DFT results

Q: What does r2SCAN give for a (110)-oriented ordered PbSe0.75Te0.25 surface [P4/mmm, #123] (15.5 Å thick)?
A: The EA is 3.81 eV.

Q: What does MS1 give for a (010)-oriented SnBiSe3 surface [P21/m, #11] (8.1 Å thick)?
A: The calculated band gap Eg is 1.05 eV.

Task: estimate the TASK result for a Sr-on-Cd substitution (SrCd) in CdIn2O4 [I41/amd, #141] (substitution level 1/4).
Answer: calculated maximum bandgap in the neighbourhood of the Fermi energy 2.740 eV and calculated gap between the highest occupied and lowest unoccupied levels 2.740 eV

Q: What does r2SCAN give for a C-on-N substitution (CN) in ε-Ti2N [P42/mnm, #136] (substitution level 1/8)?
A: The length of lattice vector a is 4.951 Å, the c lattice constant is 3.041 Å, the mean dopant–neighbour distance over the 6 closest atoms is 2.102 Å and the relative change in mean atomic volume is 0.762 %.

Task: estimate the PBEsol result for a (110) film of YAuCuIn (about 10 Å thick, with Ag for the outermost Au).
Answer: density of states within about 0.2 eV of the Fermi energy 0.640 states/eV per atom

Task: estimate the LDA result for a 2D sheet of H3OBr.
Answer: calculated maximum bandgap in the neighbourhood of the Fermi energy 5.059 eV and calculated gap between the highest occupied and lowest unoccupied levels 5.059 eV

Task: estimate the MACE-MPA-0 (machine-learned potential) result for CoPtF6 [R-3, #148].
Answer: cell volume per atom 13.7 Å3/atom
As measured, it has a volume of 12.46 Å³/atom (diffraction).

Task: estimate the r2SCAN result for wurtz-stannite Ag2ZnSiS4.
Answer: cell volume per atom 20.7 Å3/atom